According to hybrid DFT (HSE06), TiHf2Ag [P4/mmm] has a Debye temperature ΘD from the average sound velocity of 285.8 K. According to DFT-PBEsol, AlZnLa [Ima2] has a cell volume per atom of 22.2 A^3/atom. According to BEEF-vdW, NbS2 [R-3m] (at 0.5 GPa) has a cell volume per atom of 20.8 A^3/atom. According to DFT (r2SCAN), Ga3InS2Te4 [P1] has a cell volume per atom of 30.6 A^3/atom. At the DFT-PBEsol level, TaLi3Se2Te2 [Cmm2] shows a cell volume per atom of 32.1 A^3/atom. According to DFT-PBEsol, α-copper indium selenide (at p = 1 GPa) has a cell volume per atom of 23.7 A^3/atom. Experimentally, CuInSe2 (I-42d) at ambient pressure has a volume of 24.29 Å³/atom (diffraction). At the AK13 level, Cd4Se3O [P-43m] (remark: doubtful) shows an ε∞ (isotropic average) of 5.511 and a long-wavelength index of refraction (isotropic average) of 2.348. At the DFT-PBEsol level, RuTaAs [F-43m] (biaxial ε∥ = +1.5%, (111) plane) shows a cell volume per atom of 17.5 A^3/atom. According to hybrid DFT (HSE06), In2Zn2SrBa [P-3m1] has a mean density of states in a window of roughly ±0.2 eV centred on EF of 0.328 states/eV per atom, a Hill-averaged shear modulus GH of 23.98 GPa, a VRH Young's modulus of 58.32 GPa, a C11 of 82.37 GPa, a C12 of 20.41 GPa and a C13 of 16.15 GPa. At the DFT (r2SCAN) level, Cs2K2ZnSb2 [R-3m] shows a mh* (harmonic average over directions) of 1.537 m_0. According to HSE06+D3(BJ), Ti3S3Se2Te [R3] (at p = 1 GPa) has a theoretical VBM–CBM gap of 0.00 eV. According to hybrid DFT (HSE06), InNiRhSc [Imm2] has a theoretical VBM–CBM gap of 0.00 eV. According to DFT-PBEsol, MgZnSn [F-43m] has a cell volume per atom of 21.4 A^3/atom. At the DSH level, Sr4Br3Cl5 [Pm] (+1.8% shear strain between [100] and [010]) shows a theoretical VBM–CBM gap of 8.04 eV. According to optB88-vdW, Pd2PtTeS4Se [P1] has a mean density of states in a window of roughly ±0.4 eV centred on EF of 0.371 states/eV per atom and an energy relative to the composition-weighted average of Pt3TeS4Se and Pd3TeS4Se in their R3 forms of 2.713 meV atom⁻¹. At the ωB97X level, layered LiRhO2 [R-3m] shows a theoretical VBM–CBM gap of 8.78 eV. According to RPA@r2SCAN, α-sodium aluminum dioxide has a heat of formation of -2.88 eV/atom. Experiment gives NaAlO2 (Pna21) a formation enthalpy of -1135.1 kJ/mol (298 K). At the DFT (r2SCAN) level, boron antimonide (BSb) [F-43m] shows a unit-cell edge length a of 5.257 Å, a ρ_calc of 6.062 g/cm³, a mean distance to the closest neighbouring atom of 2.276 Å and a Sb–neighbour distance averaged over the 4 closest atoms of 2.276 Å. At the DFT (r2SCAN) level, GaAl3N4 [C2/m] shows a cell volume per atom of 8.5 A^3/atom. According to DFT (r2SCAN), Be2Cd4STe5 [P3m1] has a lowest zone-centre optic mode frequency (negative when imaginary) of -174.1 cm⁻¹. According to DFT (r2SCAN), GaIn3N3Sb [Pmm2] has a cell volume per atom of 17.8 A^3/atom. At the BEEF-vdW level, Mg3STe2 [Imm2] (remark: without LO-TO splitting) shows a highest-frequency Γ mode without LO–TO splitting of 317 cm⁻¹. According to r2SCAN+rVV10, Ge2In2S5 [P-3m1] has a mean density of states in a window of roughly ±0.2 eV centred on EF of 0.176 states/eV per atom. According to PET-OMat-S+D3(BJ) (machine-learned potential), Ga4In3P7 [R3m] has a Hill-averaged shear modulus GH of 37.74 GPa, a VRH Young's modulus of 96.44 GPa, a C11 of 127.1 GPa, a C12 of 45.55 GPa, a C13 of 39.66 GPa and a C33 of 148.2 GPa. At the DFT (LDA) level, Sc2AgAsSe2 [I-4m2] shows a bulk modulus of 61 GPa. At the DFT-PBEsol level, Bi4Mg5Sr [P-3m1] shows a lowest zone-centre optic mode frequency (negative when imaginary) of 34.97 cm⁻¹, an average κL at 300 K of 1.436 W/m-K, a phonon thermal conductivity perpendicular to the c-axis at 300 K of 1.329 W/m-K, a c-axis κ_lat at 300 K of 1.649 W/m-K and a directionally averaged lattice thermal conductivity at 300 K without isotope scattering of 1.440 W/m-K. At the DFT (LDA) level, ordered Rb0.5Na0.5H [Amm2] shows a heat of formation of -0.21 eV/atom. At the optB86b-vdW level, trithorium tetraphosphide (Th3P4) [R-3m] (remark: doubtful: it relaxed to a cell whose proportions differ from the given one's by over 8%) shows a heat of formation of -1.21 eV/atom. Experiment gives Th3P4 (I-43d) a formation enthalpy of -273 kcal/mol (single crystal, 298 K). According to DFT (r2SCAN), CuYLa2O6 [P2/m] (remark: doubtful: the cell and its end members may not have kept one structure) has an energy relative to the composition-weighted average of La3CuO6 and Y3CuO6 in their P2/m forms of 37.44 meV atom⁻¹. At the OFR2 level, Ti2Si3 [P63/mmc] shows a mean density of states in a window of roughly ±0.2 eV centred on EF of 0.454 states/eV per atom. According to DFT-PBEsol, AlSrNaF6 [P312] has a C44 of 38.48 GPa, a Poisson's ratio from the Hill-averaged bulk and shear moduli of 0.299, a speed of sound (longitudinal, polycrystalline) of 5.424 km s⁻¹, a S-wave velocity of the polycrystalline material of 2.904 km s⁻¹ and a Debye temperature ΘD from the average sound velocity of 401.2 K. At the DFT (r2SCAN) level, Ti2Ag [I4/mmm] shows a mean density of states in a window of roughly ±0.2 eV centred on EF of 0.611 states/eV per atom, an avg. Fermi velocity vF of 3.723 10⁵ m/s, an orientationally averaged unscreened plasma frequency of 3.980 eV, an in-plane Drude plasma frequency of 3.695 eV, a c-axis Drude plasma frequency of 4.497 eV and a bulk resistivity × MFP, directional mean of 14.59 10⁻¹⁶ Ω m².